Calculated properties

formula, space group, case, theory, remark, result, expt.
Li6PbSi, P4/mmm, compare: mixture, RPBE against the same mixture, -, energy in RPBE above the mixture of its competing phases 31 meV per atom, -
Na2MgSnTe4, Pmn2_1, -, r2SCAN+rVV10, -, density 3.88 g/cm³; energy above competing phases 59 meV/atom; cohesive energy 2.90 eV/atom, -
Y3Ni2Ru4Sn5, Immm, -, "PBEsol, harmonic", -, "lowest optical phonon at Γ (negative if imaginary) by PBEsol -5 cm⁻¹; highest phonon at Γ without the LO shift by PBEsol 269 cm⁻¹; lowest phonon among the waves that double the cell (negative if imaginary) by PBEsol -44 cm⁻¹; most imaginary phonon (negative, or 0 if there is none) by PBEsol -44 cm⁻¹; top of the phonon spectrum by PBEsol 275 cm⁻¹", -
CsGeF3, R3m, -, r2SCAN, -, density 4.10 g/cm³; energy above competing phases 98 meV/atom; cohesive energy 4.06 eV/atom, -
RbGeBrF3, P1, -, r2SCAN, -, formation energy -2.36 eV per atom, -
KF3, R-3m, -, HSE06, without LO-TO splitting, highest zone-center phonon frequency 507 cm⁻¹, -
K2Ga2Sb2O7, P-3m1, -, "the Bethe-Salpeter equation (on r2SCAN's bands, from G0W0's gap)", -, computed photon energy of the first bright exciton (counted from G0W0's gap) 4.63 eV, -
LuTcB4, Pmma, -, r2SCAN, -, "highest vibration at Γ, without the longitudinal shift 909 cm⁻¹; lowest optical vibration -89 cm⁻¹", -
InSeCl, Pmmn, -, HSE06+D3, -, computed band gap 1.68 eV, -
SrCa2WO6, R3, -, "a learned potential, harmonic, on a structure that the potential relaxed and DFT didn't", -, "lowest optical phonon at Γ (negative if imaginary) by a learned potential 131 cm⁻¹; highest phonon at Γ without the LO shift by a learned potential 823 cm⁻¹; lowest phonon among the waves that double the cell (negative if imaginary) by a learned potential 58 cm⁻¹; most imaginary phonon (negative, or 0 if there is none) by a learned potential 0 cm⁻¹; top of the phonon spectrum by a learned potential 825 cm⁻¹; mean phonon frequency by a learned potential 335 cm⁻¹", -
GaTeI, Pnma, -, r2SCAN+D4, -, volume 35.4 Å³ per atom, -
YbAl2Ge2, P-3m1, -, r2SCAN, -, volume 20.8 Å³ per atom, "volume = 21.38 Å³/atom (293 K, diffraction)"